DFT results

Crystal & Symmetry & Theory & Remark & Formation energy from the elements [eV/atom] & measured \\
\hline
rhombohedral LuPO₃ & R3̄c & GGA-PBEsol & - & -2.11 & - \\
NaAg2Sb & Fm-3m & r²SCAN & doubtful: it includes the strain energy of another functional's geometry & -0.14 & - \\
tetragonal MgZn₂SSe₂ & I4̄m2 & GGA-PBEsol & - & -0.87 & - \\
cubic K₄HF₃ & Pm3̄m & GGA-PBEsol & - & -2.10 & - \\
A15 Mo3Si & Pm-3n & r²SCAN & - & -0.33 & formation enthalpy -113 kJ/mol \\
AlB2-type niobium diboride & P6/mmm & rev-vdW-DF2 & - & -0.75 & formation enthalpy -251 kJ/mol \\
trigonal Zr₂NbCN₂ & P3̄m1 & r²SCAN & - & -1.40 & - \\
cubic TaWMoIr & F4̄3m & r²SCAN & doubtful: it includes the strain energy of another functional's geometry & -0.09 & - \\
hexagonal Ru₃Ir & P6̄m2 & GGA-PBEsol & - & -0.03 & - \\
half-Heusler TiPtGe & F4̄3m & DFT-LDA & - & -0.91 & - \\
hexagonal ordered Zr₀.₅Hf₀.₅C & P6̄m2 & PET-OMat-S (machine-learned potential) & - & -0.76 & - \\
Ti₂CIn MAX phase & - & GGA-PBEsol & - & -0.77 & - \\